Computed values

Formula & Space group & lab value & Method & Result \\
\hline
Zr6C5 & C2/m & - & r²SCAN & density 6.388 g/cm³; lattice constant a 5.789 Å; lattice constant c 5.788 Å; β of the conventional cell 109.6 °; mean distance from the Zr site to its 5 nearest neighbours 2.344 Å \\
MoSnTe$_{4}$ & P3m1, no. 156 & - & rVV10 & density 6.671 g/cm³; mean distance from the Mo site to its 6 nearest neighbours 2.825 Å \\
ordered HgS$_{0.5}$Se$_{0.5}$ & Amm2, no. 38 & - & rVV10 & density 8.558 g/cm³; mean distance to the nearest neighbour 2.724 Å; lattice constant a 3.910 Å; lattice constant b 3.779 Å; lattice constant c 13.45 Å; mean distance from the Hg site to its 5 nearest neighbours 2.842 Å \\
LiOH & P4/nmm & density 1.45 g/cm³ (298 K), a = 3.546, c = 4.334 Å (red PbO type) & PBE+D3(BJ) & density 1.575 g/cm³; mean distance to the nearest neighbour 1.294 Å; lattice constant a 3.512 Å; shortest distance from Li to another atom 1.946 Å \\
ordered Mg$_{0.25}$Zn$_{0.75}$O & Cc, no. 9 & - & r²SCAN & density 4.981 g/cm³; mean distance to the nearest neighbour 1.968 Å; lattice constant a 10.38 Å; lattice constant b 6.490 Å; lattice constant c 5.632 Å; β of the conventional cell 90.01 ° \\
HfGeSi$_{4}$O$_{12}$ & C2, no. 5 & - & GGA-PBEsol & density 3.621 g/cm³; mean distance to the nearest neighbour 1.649 Å; lattice constant a 9.197 Å; lattice constant b 4.908 Å; lattice constant c 11.28 Å; β of the conventional cell 90.47 ° \\
CaGdCuO$_{4}$ & I4mm, no. 107 & - & GGA-PBEsol & density 6.586 g/cm³; mean distance to the nearest neighbour 2.014 Å; lattice constant a 3.726 Å; lattice constant c 11.80 Å; mean distance from the Ca site to its 9 nearest neighbours 2.560 Å \\
2H-InAs & - & a = 4.274 Å (wurtzite); InAs (cubic, F-43m): density 5.67 g/cm³ (298 K) & GGA-PBE & density 5.323 g/cm³; mean distance to the nearest neighbour 2.676 Å; lattice constant a 4.365 Å; lattice constant c 7.172 Å; mean distance from the As site to its 4 nearest neighbours 2.679 Å \\
RuCoPd2Si8 & P2/m & - & GGA-PBE & density 5.492 g/cm³; mean distance to the nearest neighbour 2.373 Å; lattice constant a 6.964 Å; lattice constant b 3.913 Å; lattice constant c 7.068 Å; β of the conventional cell 110.3 ° \\
LaBe & Pm-3m & - & GGA-PBEsol & density 5.478 g/cm³; mean distance to the nearest neighbour 3.077 Å; lattice constant a 3.553 Å; mean distance from the Be site to its 8 nearest neighbours 3.077 Å \\
Mn$_{3}$AgZn$_{4}$ & Cmmm, no. 65 & - & GGA-PBEsol & density 8.248 g/cm³; mean distance to the nearest neighbour 2.600 Å; lattice constant a 7.176 Å; lattice constant b 7.826 Å; lattice constant c 3.830 Å; mean distance from the Ag site to its 12 nearest neighbours 2.698 Å \\
HfCl$_{4}$ & P2/c, no. 13 & density 3.9 g/cm³, a = 6.327, b = 7.377, c = 6.2 Å (diffraction, on the paper's own axes) & PBE+D3(BJ) & density 3.899 g/cm³; mean distance to the nearest neighbour 2.376 Å; lattice constant a 6.305 Å; lattice constant b 7.388 Å; lattice constant c 6.175 Å; β of the conventional cell 108.5 ° \\
Sn$_{2}$CO$_{6}$ & C2, no. 5 & - & GGA-PBEsol & density 5.337 g/cm³; mean distance to the nearest neighbour 1.634 Å; lattice constant c 6.048 Å; β of the conventional cell 95.54 °; mean distance from the Sn site to its 4 nearest neighbours 1.983 Å \\
L12 PtFe$_{3}$ & Pm$\bar{3}$m, no. 221 & a = 3.73 Å (L1_2 cubic) & GGA-PBE & density 11.56 g/cm³; mean distance to the nearest neighbour 2.641 Å; lattice constant a 3.735 Å; mean distance from the Pt site to its 8 nearest neighbours 2.641 Å \\
ZrReS2Te2 & P-6m2 & - & PBE+D3(BJ) & density 7.466 g/cm³; mean distance to the nearest neighbour 2.632 Å; lattice constant a 3.528 Å; lattice constant c 12.31 Å; mean distance from the Zr site to its 6 nearest neighbours 2.575 Å \\
PbSrHfSnO6 & Pmmm & - & r²SCAN & density 8.313 g/cm³; mean distance to the nearest neighbour 2.210 Å; lattice constant a 4.115 Å; lattice constant b 5.775 Å; lattice constant c 5.784 Å; mean distance from the Pb site to its 12 nearest neighbours 2.909 Å \\